Computed values

compound & symmetry & system & functional & remark & result & experimental value \\
\hline
MgH4O2I2 & C2/m, No. 12 & - & OFR2 & - & hole eff. mass (directional harmonic avg.) 0.954 m₀ & - \\
CeZrPd2Sb2 & C2/m, No. 12 & -3% uniaxial strain along [11-20] & r2SCAN meta-GGA & - & magnetic moment 0.0 μ_B/atom & - \\
Ga4Al2P5Sb & P3m1, No. 156 & - & PET-OMat-S (machine-learned potential) & - & lowest zone-center optical phonon frequency (negative if imaginary) 40.83 cm-1 & - \\
Rb5AuI4 & I4/mmm, No. 139 & - & PET-MAD-S 1.6+D3(BJ) (machine-learned potential) & - & K_0 11 GPa & - \\
half-Heusler LiZnAs & F-43m & - & GGA-PBEsol & - & atomic volume 17 Å³ per atom & - \\
Ag4TiTe4 & I-42m & - & HSE06 hybrid DFT & - & Debye temperature from elastic wave velocities 155.8 K & - \\
Ti4AuAsC2 & P-6m2, No. 187 & - & GGA-PBEsol & - & E_f -0.8 eV per atom & - \\
GeSi8C & R3m, No. 160 & at 4 GPa & GFN1-xTB (tight binding) & - & atomic volume 19 Å³ per atom & - \\
Mg2CdO3 & P-3m1 & - & HSE06 hybrid DFT & - & computed min. direct gap 3.775 eV & - \\
PbAs2Te4 & R-3m, No. 166 & on the lattice of GeAs2Te4 & DFT-LDA & doubtful: the gap is so narrow that the bands may be crossed or inverted & computed electronic band gap 0.1 eV & - \\
zircon-type hafnium orthosilicate & - & - & PET-MAD-S 1.6 (machine-learned potential) & - & atomic volume 11 Å³ per atom & volume 10.73 Å³/atom (diffraction) \\
PdAg2 & P-3m1, No. 164 & - & DFT-LDA & - & E_f 0.0 eV per atom & - \\
Mg2CuIn & Cmmm, No. 65 & - & GGA-PBEsol & - & atomic volume 19 Å³ per atom & - \\
ordered Mg0.5Cd0.25Zn0.25Se & P3m1, No. 156 & - & GGA-PBEsol & - & stiffness matrix element C13 36.71 GPa; stiffness matrix element C33 85.81 GPa; stiffness matrix element C44 13.55 GPa; Poisson's ratio from the Hill-averaged bulk and shear moduli 0.358; aggregate compressional wave velocity V_P 4.086 km s⁻¹; transverse elastic wave velocity in the polycrystal 1.920 km s⁻¹ & - \\
ScHf5 & P-62m, No. 189 & - & HSE03 & - & atomic volume 23 Å³ per atom & - \\
In6AlAs6P & R3m & - & HISS & - & computed min. direct gap 0.989 eV & - \\